First-principles data

clausthalite (lead selenide) (-1% (111) biaxial strain) was studied in PET-OMAD-S (machine-learned potential), where its volume per atom equals 28.2 Å3/atom. As measured, unstrained PbSe (Fm-3m) has a volume of 28.71 Å³/atom (diffraction). In$_{2}$GaAsSb$_{2}$ (#156) was studied in PBE, where its volume per atom equals 32.1 Å3/atom. Within SevenNet-0 (machine-learned potential), InGaSn2O6 (R3) is found to have a volume per atom of 13.1 Å3/atom. Within PBE, KBiZr$_{2}$O$_{6}$ (#25) (+3.6% [010] uniaxial strain) is found to have a volume per atom of 15.0 Å3/atom.